1. zinc-blende beryllium telluride: PBE density 4.993 g/cm³, mean distance to the nearest neighbour 2.453 Å, lattice constant a 5.664 Å, mean distance from the Te site to its 4 nearest neighbours 2.453 Å [experiment: density 5.09 g/cm³ (zincblende, calculated density), a = 5.626 Å (sphalerite, 298 K)]
2. cubic manganese sulfide [No. 225]: PBEsol (remark: not the ground state) density 4.719 g/cm³, mean distance to the nearest neighbour 2.483 Å, lattice constant a 4.966 Å, mean distance from the Mn site to its 6 nearest neighbours 2.483 Å [experiment: density 4.05 g/cm³ (alabandite, given as specific gravity, natural mineral), a = 5.21 Å (NaCl type (B1), 299 K)]
3. hexagonal gallium nitride [No. 187]: PBE density 6.737 g/cm³, mean distance to the nearest neighbour 2.182 Å, lattice constant a 2.979 Å, lattice constant c 2.685 Å, shortest distance from Ga to another atom 2.182 Å [experiment: GaN (wurtzite, P63mc): density 6.1 g/cm³ (300 K)]
4. tetragonal Li2NaGa2 [No. 139]: PBEsol density 2.834 g/cm³, mean distance to the nearest neighbour 2.637 Å, lattice constant c 8.670 Å, mean distance from the Na site to its 18 nearest neighbours 3.424 Å
5. hexagonal TaNbC2 [No. 187]: PBEsol density 9.585 g/cm³, mean distance to the nearest neighbour 2.126 Å, lattice constant a 3.682 Å, lattice constant c 4.396 Å, mean distance from the C site to its 4 nearest neighbours 2.144 Å
6. monoclinic TiWO5 [No. 5]: r2SCAN density 6.582 g/cm³, mean distance to the nearest neighbour 1.851 Å, lattice constant a 12.51 Å, lattice constant b 4.778 Å, lattice constant c 5.406 Å, β of the conventional cell 103.2 °
7. tetragonal tantalum pentoxide [No. 139]: PBEsol density 5.551 g/cm³, mean distance to the nearest neighbour 1.909 Å, lattice constant a 5.251 Å, lattice constant c 9.588 Å, shortest distance from Ta to another atom 1.887 Å [experiment: Ta2O5 (phase not stated): density 7.8 g/cm³]
8. orthorhombic YNiCu [No. 74]: PBE density 7.158 g/cm³, mean distance to the nearest neighbour 2.723 Å, lattice constant b 5.246 Å, lattice constant c 7.289 Å, mean distance from the Ni site to its 6 nearest neighbours 2.598 Å
9. rhombohedral InB3P4 [No. 160]: PBE density 3.700 g/cm³, mean distance to the nearest neighbour 2.038 Å, lattice constant a 3.168 Å, lattice constant c 41.99 Å, mean distance from the B site to its 4 nearest neighbours 1.951 Å
10. delta-TaN [Fm-3m]: r2SCAN density 15.16 g/cm³, mean distance to the nearest neighbour 2.202 Å, lattice constant a 4.404 Å, mean distance from the Ta site to its 6 nearest neighbours 2.202 Å [experiment: density 15.6 g/cm³ (δ, fcc), a = 4.323 Å (cubic, combustion-synthesized powder)]
11. NiAs-type vanadium phosphide: PBE density 5.094 g/cm³, mean distance to the nearest neighbour 2.395 Å, lattice constant a 3.137 Å, lattice constant c 6.267 Å, mean distance from the P site to its 6 nearest neighbours 2.395 Å [experiment: density 5 g/cm³ (specific gravity), a = 3.18, c = 6.22 Å (powder X-ray diffraction)]
12. TiV [Pmmn]: PBEsol density 5.578 g/cm³, mean distance to the nearest neighbour 2.572 Å, lattice constant a 2.572 Å, lattice constant b 4.502 Å, lattice constant c 5.081 Å, mean distance from the V site to its 12 nearest neighbours 2.764 Å
13. hexagonal indium [No. 194]: PBEsol density 7.432 g/cm³, mean distance to the nearest neighbour 3.275 Å, lattice constant a 3.275 Å, lattice constant c 11.04 Å, mean distance from the In site to its 12 nearest neighbours 3.311 Å [experiment: In (distorted ccp, I4/mmm): density 7.31 g/cm³]
14. tetragonal BaSrRu2O6 [No. 123], at 3 GPa: PBEsol density 7.178 g/cm³, mean distance to the nearest neighbour 2.118 Å, mean distance from the Ru site to its 6 nearest neighbours 1.963 Å
15. rhombohedral TiMo [No. 166]: r2SCAN density 7.372 g/cm³, mean distance to the nearest neighbour 2.683 Å, lattice constant a 3.033 Å, lattice constant c 12.20 Å, shortest distance from Mo to another atom 2.683 Å
16. Sn [Pm-3m]: PBE density 6.699 g/cm³, mean distance to the nearest neighbour 3.087 Å, lattice constant a 3.087 Å, mean distance from the Sn site to its 3 nearest neighbours 3.087 Å [experiment: Sn (phase not stated): density 7.3 g/cm³ (293 K, higher of two allotrope values)]
17. orthorhombic MgSnO2 [No. 25]: PBE+D3(BJ) density 4.475 g/cm³, mean distance to the nearest neighbour 2.052 Å, lattice constant a 5.507 Å, lattice constant b 5.512 Å, lattice constant c 8.559 Å, mean distance from the Mg site to its 4 nearest neighbours 1.999 Å
18. Cr3SnO [P-4m2]: PBE density 7.149 g/cm³, mean distance to the nearest neighbour 2.188 Å, lattice constant a 4.063 Å, lattice constant c 8.179 Å, mean distance from the Cr site to its 2 nearest neighbours 2.039 Å
19. tetragonal RuMoS5 [No. 107]: PBE density 2.719 g/cm³, mean distance to the nearest neighbour 2.245 Å, lattice constant a 6.266 Å, lattice constant c 11.12 Å, mean distance from the Ru site to its 5 nearest neighbours 2.268 Å
20. cubic Pb2HfZrO6 [No. 225]: PBEsol density 9.228 g/cm³, mean distance to the nearest neighbour 2.228 Å, lattice constant a 8.250 Å, mean distance from the Zr site to its 6 nearest neighbours 2.072 Å
21. monoclinic CuAgN2O4 [No. 8]: PBE density 3.350 g/cm³, mean distance to the nearest neighbour 1.446 Å, lattice constant c 7.671 Å, β of the conventional cell 104.7 °, mean distance from the Cu site to its 6 nearest neighbours 2.421 Å
22. cubic CoTi2O4 [No. 227]: r2SCAN density 4.799 g/cm³, mean distance to the nearest neighbour 1.983 Å, lattice constant a 8.459 Å, mean distance from the Ti site to its 6 nearest neighbours 2.044 Å
23. SnS2 [Fd-3m]: PBE+D3(BJ) density 4.372 g/cm³, mean distance to the nearest neighbour 2.581 Å, lattice constant a 10.36 Å, shortest distance from Sn to another atom 2.581 Å [experiment: SnS2 (hexagonal, P-3m1): density 4.5 g/cm³]
24. TaTi2C3 [P-6m2]: PBEsol density 7.094 g/cm³, mean distance to the nearest neighbour 2.091 Å, lattice constant a 3.621 Å, lattice constant c 12.89 Å, mean distance from the Ti site to its 5 nearest neighbours 2.110 Å